Calculated properties

| formula | space group | case | measured | functional | result |
|---|---|---|---|---|---|
| Zn2GeSiN4 | I-42m | -2% uniaxial strain along [001] | - | PBEsol on HSE06 bands with spin–orbit coupling | mean mobility of electrons over crystal directions at room temperature 802.4 cm2/V·s; electron mobility along the stress direction at room temperature 626.9 cm2/V·s; average μ_e perpendicular to the stress direction at room temperature 890.2 cm2/V·s; one-third of the trace of the hole mobility tensor at room temperature 31.72 cm2/V·s; μ_h along the stress axis at room temperature 11.68 cm2/V·s; average μ_h normal to the stress axis at room temperature 41.74 cm2/V·s |
| zinc-blende GaAs | F-43m | +2.4% uniaxial strain along [111] | unstrained GaAs (F-43m): electron mobility = 8000 cm²/(V s) (295 K, Hall mobility), hole mobility = 400 cm²/(V s) (300 K, handbook's upper value for pure samples) | PBEsol on HSE06 bands with spin–orbit coupling | mean mobility of electrons over crystal directions at room temperature 10300 cm2/V·s; electron mobility along the stress direction at room temperature 10330 cm2/V·s; average μ_e perpendicular to the stress direction at room temperature 10280 cm2/V·s; one-third of the trace of the hole mobility tensor at room temperature 684.0 cm2/V·s; μ_h along the stress axis at room temperature 218.3 cm2/V·s; average μ_h normal to the stress axis at room temperature 916.9 cm2/V·s |
| BeHgS2 | P-4m2 | -0.75% uniaxial strain along [001] | - | PBEsol on HSE06 bands with spin–orbit coupling | mean mobility of electrons over crystal directions at room temperature 204.5 cm2/V·s; electron mobility along the stress direction at room temperature 223.7 cm2/V·s; average μ_e perpendicular to the stress direction at room temperature 194.8 cm2/V·s; one-third of the trace of the hole mobility tensor at room temperature 31.54 cm2/V·s; μ_h along the stress axis at room temperature 39.26 cm2/V·s; average μ_h normal to the stress axis at room temperature 27.68 cm2/V·s |
| Ba2CaSe3 | P-3m1 | - | - | PBEsol on HSE06 bands with spin–orbit coupling | mean mobility of electrons over crystal directions at room temperature 43.53 cm2/V·s; electron mobility perpendicular to the c axis at room temperature 43.63 cm2/V·s; electron mobility μ_e in the c direction at room temperature 43.33 cm2/V·s |